Calculated properties

Compound; Space group; System; measured; Theory; Result
NaCl-type magnesium telluride; -; -; MgTe (F-43m): band gap 3.5 eV (quoted in the Experimental column of Table 1); MN12-SX; theoretical minimum vertical band gap 3.429 eV
HgZn4Se3Te2; R3m; -; -; HISS; "theoretical minimum vertical band gap 0.750 eV; m_h* (harmonic average over directions) 0.270 m0"
Ag4 O3 S3; P1, triclinic; -; -; LAK; theoretical minimum vertical band gap 0.381 eV
Al2 Ga1 In1 N4; I-4, tetragonal; -; -; DFT (PBEsol); theoretical minimum vertical band gap 2.027 eV
Al2 Ga1 P3; Pmn21, orthorhombic; -; -; B1WC; theoretical minimum vertical band gap 2.271 eV
B1 Hf1 Na1 O4; I-4, tetragonal; on the lattice of NaBTiO4; -; HISS; theoretical minimum vertical band gap 7.323 eV
Cu1 Nb1 O3; C2/m, monoclinic; -3% biaxial strain in the (100) plane; unstrained Cu1 Nb1 O3 (C2/m): smallest direct gap 2.09 eV (powder, diffuse reflectance); DFT (r2SCAN); theoretical minimum vertical band gap 1.280 eV
Al1 Si1 Te3; C2/m, monoclinic; -; -; evGW@r²SCAN; theoretical minimum vertical band gap 2.076 eV
Ga2 In1 P3; Pmm2, orthorhombic; -; -; AM05; theoretical minimum vertical band gap 1.265 eV
Hf1 Se1 Te1; P3m1, trigonal; +3% biaxial strain in the (0001) plane, other dimensions held; -; HSE06+D3(BJ); "theoretical minimum vertical band gap 1.403 eV; strain energy per atom 16.83 meV per atom; half-trace of the in-plane stress tensor (compression negative) 3.428 GPa"
Cs3NaMoWO8; P3m1; -; -; AM05; theoretical minimum vertical band gap 4.552 eV
h-BN; P63/mmc; +2.4% biaxial strain in the (0001) plane; BN (hexagonal (layered), P63/mmc): smallest direct gap 6.42 eV (film, 300 K, photocurrent excitation spectroscopy); hybrid DFT (HSE06); theoretical minimum vertical band gap 5.786 eV
In2 S2 Se1; Immm, orthorhombic; on the lattice of Sc2S2Se; -; DFT (r2SCAN); theoretical minimum vertical band gap 1.019 eV
Br1 Ca1 H1 O1; P63mc, hexagonal; on the lattice of SrHOBr; -; PBEsol+D3(BJ); theoretical minimum vertical band gap 3.948 eV
Al3PAsSb; Cm; -; -; DFT (r2SCAN); theoretical minimum vertical band gap 1.161 eV
La1 Li2 Se4 Y1; P2/m, monoclinic; -; -; WC; theoretical minimum vertical band gap 1.459 eV
ordered PbSe0.5Te0.5; P3m1, trigonal; at 0.5 GPa; PbSe0.5Te0.5 (alloy, Fm-3m) at ambient pressure: band gap 0.3 eV (300 K, optical gap); DFT (r2SCAN); theoretical minimum vertical band gap 1.162 eV
Mg2STe; R3m; -; -; DFT (PBEsol); theoretical minimum vertical band gap 1.380 eV
zinc-blende InP; F-43m; +2% biaxial strain in the (110) plane; unstrained InP (zinc blende, F-43m): band gap 1.34 eV (300 K); DFT (PBEsol); theoretical minimum vertical band gap 0.275 eV
Al7 As1 P3 Sb3; R3m, rhombohedral; -; -; hybrid DFT (HSE06); theoretical minimum vertical band gap 1.152 eV
KRhO2; P63/mmc; -; -; MN15; theoretical minimum vertical band gap 5.543 eV
Ga2O3 (gallium oxide); R-3, rhombohedral; -; Ga2O3 (β, monoclinic, C2/m): smallest direct gap 4.76 eV; DD-r²SCANH; theoretical minimum vertical band gap 6.168 eV
Br1 Cl2 Tl1; Cm, monoclinic; at 4.5 GPa; -; mTASK; theoretical minimum vertical band gap 2.708 eV
zircon-type lutetium orthovanadate; I41/amd, tetragonal; +2.4% uniaxial strain along [001]; unstrained LuVO4 (I41/amd): band gap 3.87 eV (luminescence excitation spectra); r²SCAN+D3(BJ)-ATM+SOC; theoretical minimum vertical band gap 3.262 eV